Simulation summary

| compound | symmetry | system | lab value | functional | result |
|---|---|---|---|---|---|
| Hf3N4 (trihafnium tetranitride) | C2/m | - | Hf3N4 (I-43d): band gap 1.8 eV (at an unstated temperature, by x-ray absorption and emission); Hf3N4 (cubic (c-Hf3N4), I-43d): band gap 1.8 eV | HSE06 | calculated least direct gap 1.93 eV; calculated band gap with spin-orbit coupling 1.89 eV |
| Pb2Gd2O7 pyrochlore | - | - | - | r2SCAN | volume 14.1 Å³/atom |
| CsTi3O6 | Immm | - | - | r2SCAN | shear modulus 31 GPa; Young's modulus 82 GPa |
| Ni7GaO12 | R3 | (10-14) facet | - | r2SCAN | surface energy 1.21 J/m2 |